Q: What does r2SCAN+D3(BJ) give for 4H-SnS$_{2}$ (+3% isotropic strain within the (0001) plane)?
A: The lattice constant a is 3.768 angstrom, the c is 11.62 angstrom, the mass density is 4.248 g cm⁻³, the mean nearest-neighbour (NN) spacing is 2.599 angstrom, the shortest S–neighbor distance in the first coordination shell is 2.599 angstrom and the longest S–neighbour distance in the first coordination sphere is 2.600 angstrom.
Measurements on unstrained SnS2 (berndtite-4H, P63mc) find a = 3.65, c = 11.8 Å. Measurements on unstrained SnS2 (hexagonal, P-3m1) find a density of 4.51 g/cm³.

Task: estimate the DFT (r2SCAN) result for Al$_{2}$CuAgS$_{4}$ in #121.
Answer: lattice constant a 5.307 angstrom, c 11.19 angstrom, mass density 3.726 g cm⁻³, mean nearest-neighbour (NN) spacing 2.312 angstrom and avg. distance from Al to its 4 NNs 2.279 angstrom

Q: What does DFT (r2SCAN) give for clinosafflorite (CoAs$_{2}$)?
A: The lattice constant a is 5.887 angstrom, the b lattice parameter is 5.847 angstrom, the c is 5.937 angstrom, the mass density is 7.536 g cm⁻³, the mean nearest-neighbour (NN) spacing is 2.327 angstrom and the angle β between the conventional lattice vectors a and c is 115.8 °.
As measured, CoAs2 (P21/c) has a = 5.911, b = 5.868, c = 5.959 Å (powder, on the paper's own axes) and a density of 7.477 g/cm³ (Co-safflorite, monoclinic, 299 K, X-ray cell volume).

Task: estimate the DFT (r2SCAN) result for β-Si3N4 in P63/m (-2% uniaxial strain along [0001]).
Answer: lattice constant a 7.633 angstrom, c 2.848 angstrom, mass density 3.243 g cm⁻³, mean nearest-neighbour (NN) spacing 1.723 angstrom, shortest Si–neighbor distance in the first coordination shell 1.721 angstrom and longest Si–neighbour distance in the first coordination sphere 1.733 angstrom
In experiments on unstrained Si3N4 (β, P63/m), a = 7.607, c = 2.911 Å and the density is 3200 kg/m³, or 3.2 g/cm³.